C12H18 (P-1): calculated and measured properties

### Volume
| source | value | notes |
|---|---|---|
| r2SCAN+rVV10 | 7.56 Å³/atom | calculated |
| expt. | 8.17 Å³/atom | 154 K, diffraction |
| expt. | 7.44 Å³/atom | 133 K, diffraction |